DFT results

compound; symmetry; system; functional; result; observed
Pd₂LaH₂; P6/mmm, No. 191; -; DFT (PBEsol); "intrinsic coherence length ξ0 681 nm; λ⟨ω²⟩ 1594 meV²; Fermi-surface variation of the superconducting energy gap Δ 90 %; defect-free London length λL 44 nm; electron-phonon-coupling-weighted log-average phonon energy 20.0 meV"; -
Au₃LiTe₂; R3̄m, No. 166; -; hybrid DFT (HSE06); "calculated smallest valence-to-conduction band separation at the same k-point 2.13 eV; calculated band-gap energy (incl. SOC) 1.67 eV"; -
stannite HgCu₂GeS₄; -; -; DFT (r2SCAN); lowest phonon frequency ω_min across Γ (acoustic modes excluded) and the cell-doubling q-points from r2SCAN 36 cm^-1; -
Ir₂Ca₂Ge; C2/m, No. 12; -; DFT (r2SCAN); "ρ_calc 8.50 g/cm3; energy relative to competing phases 251 meV/atom; cohesion energy 4.92 eV/atom; DOS at the Fermi level 0.45 per eV per atom"; -
Zn₃Au₂K; P6/mmm, No. 191; -; DFT (r2SCAN); total magnetic moment per atom 0.00 μB/atom; -
ZrBaCl₆; R3̄, No. 148; -; DFT (PBEsol); calculated bandgap energy 3.59 eV; -
Ba2Ir; Fm-3m; -; r²SCAN+rVV10; ΔEf -0.17 eV/atom; -
ScAgS₂; C2, No. 5; -; DFT (r2SCAN); "ε∞ 8.07; min. optical phonon freq. 44 cm^-1; top of the phonon spectrum at Γ with the LO–TO correction applied 373 cm^-1; frequency of Ag vibrating in phase with its periodic images 76 cm^-1"; -
claudetite II (As2O3); P21/c; -; r²SCAN with independent particles and G0W0's gap, at 230 nm; "birefringence at 230 nm (if below the direct band gap) 0.105; refractive index n at 230 nm (below the direct band gap) 2.14"; -
MgTeCl6; P-31m; -; r²SCAN+rVV10 with independent particles and G0W0's gap, at long wavelengths; "static birefringence Δn (IPA) 0.048; index of refraction n(λ → ∞) at the independent-particle level 1.86"; -
Zr₂Cs₂O₅; C2/m, No. 12; gap: G0W0; the Bethe-Salpeter equation (on r²SCAN's bands); "lowest singlet exciton binding energy from the Bethe–Salpeter equation 1.180 eV; energy difference ΔE between the first non-dark singlet state and the lowest singlet state 0.000 meV; exciton singlet–triplet splitting 60.4 meV"; -
Cr3Mn2ZnSi9; C2; -; DFT (r2SCAN); volume 11.6 Å^3/atom; -
Li2Ge2Br3Cl3; R3; -; hybrid DFT (HSE06); calculated smallest valence-to-conduction band separation at the same k-point 4.44 eV; -
ZnPtSc; Cmcm, No. 63; -; DFT (PBEsol); "phonon contribution to the resistivity at T = 300 K along the best-conducting axis, including spin-orbit effects 11.57 uOhm cm; electrical resistivity anisotropy ratio (max/min) including spin-orbit coupling 2.39; phonon-limited resistivity at 77 K from the Ziman formula, including spin-orbit coupling 2.93 uOhm cm; phonon-limited temperature coefficient of resistivity α (300 K, SOC included) 0.359 % per K; Drude relaxation time at 300 K with spin-orbit coupling 14.2 fs; PBEsol plasma energy including spin-orbit coupling 4.47 eV"; -
CuAlCl4; P-42c; -; hybrid DFT (HSE06); calculated smallest valence-to-conduction band separation at the same k-point 4.61 eV; optical gap 4.39 eV (powder, diffuse reflectance)
CaAg2Si2; I4/mmm; -; DFT (PBE); volume 19.4 Å^3/atom; -